First-principles data

Crystal & Space group & System & Functional & Remark & Result & experimental value \\
\hline
BiSbV2O8 & P2 & +1.5% biaxial strain in the (100) plane & HISS+SOC & - & calculated bandgap 3.88 eV & - \\
rock-salt hafnium(III) nitride & Fm-3m & uniaxially strained by -1.2% along [111] & PBEsol & - & average DOS within approximately ±0.2 eV of the Fermi level 0.292 states/eV per atom; average v$_{F}$ 11.10 10⁵ m/s; ΔE vs. the undeformed cell 1.856 meV per atom; uniaxial stress σ (positive in tension) -4.226 GPa & - \\
AlInPSb & R3m & ε$_{biax}$ = -2.4% in the (0001) plane & vdW-DF-C09 & - & calculated bandgap 0.00 eV & - \\
chromium sesquiselenide & R-3c & - & r²SCAN & - & V/N 20.0 Å3/atom & Cr2Se3 (R-3): volume = 19.49 Å³/atom (diffraction) \\
MgSiSb2 & I-42d & - & PBEsol & - & arithmetic mean of the Voigt and Reuss shear moduli 19.18 GPa; aggregate Young's modulus Y (VRH) 50.65 GPa; C$_{11}$ 69.76 GPa; C$_{12}$ 36.83 GPa; C$_{13}$ 39.50 GPa & - \\
MgSc2GeO6 & R3 & - & PBEsol & doubtful & hole effective mass (harmonic mean over directions) 2.397 mₑ & - \\
alpha-strontium metasilicate & - & +1.6% (100) biaxial strain, out-of-plane dimension fixed & r²SCAN & without LO-TO splitting & highest Γ-point phonon frequency 1129 1/cm & - \\
SnHfSe$_{2}$Te$_{2}$ & C2/m & ε$_{biax}$ = +2% in the (100) plane & mBEEF & - & average DOS within approximately ±0.2 eV of the Fermi level 0.399 states/eV per atom & - \\